In experiments on Sc2O3 (Ia-3), the bulk modulus is 198 GPa (single crystal, equation of state). When scandium oxide (R-3c, No. 167) is calculated with AM05, the bulk modulus B0 is 182 GPa. We ran MACE-MPA-0 (machine-learned potential) on TiSiC2 (P-4m2, No. 115) and found that its bulk modulus B0 is 169 GPa. When Cs2K4IBr5 (Cmmm) is calculated with PET-OMat-S (machine-learned potential), the bulk modulus B0 is 11 GPa. We ran r²SCAN on BaIn2P2 (C2/m) and found that its bulk modulus B0 is 53 GPa. When Cu2CdSiS3Se (Cm, No. 8) is calculated with PET-OMat-S (machine-learned potential), the bulk modulus B0 is 70 GPa. When Rh2ZnPdBi8 (I4/mmm) is calculated with PET-OMat-S (machine-learned potential), the bulk modulus B0 is 64 GPa. When Rb2LiLuCl6 (Fm-3m, No. 225) is calculated with MACE-MPA-0 (machine-learned potential), the bulk modulus B0 is 20 GPa. When Zr8Au (I4/mmm, No. 139) is calculated with EAM (force field), the bulk modulus B0 is 95 GPa. When FrK2H3 (P-3m1, No. 164) is calculated with PET-MAD-S 1.6+D3(BJ) (machine-learned potential), the bulk modulus B0 is 15 GPa. We ran EAM (force field) on Fe2Co3Pd (P3m1, No. 156) and found that its bulk modulus B0 is 156 GPa. When NbVInC (P-3m1, No. 164) is calculated with PBEsol, the bulk modulus B0 is 160 GPa. We ran PBEsol on SrYSb (I4/mmm, No. 139) and found that its bulk modulus B0 is 39 GPa. We ran PBEsol on FrRbCu2Te2 (Cm, No. 8) and found that its bulk modulus B0 is 21 GPa. When AgTlS2 (C2/m, No. 12) is calculated with PBEsol, the bulk modulus B0 is 78 GPa. When LaTiPt2Zn (I-4m2, No. 119) is calculated with PBEsol, the bulk modulus B0 is 129 GPa. When LaAuO (R-3m) is calculated with PBEsol, the bulk modulus B0 is 92 GPa.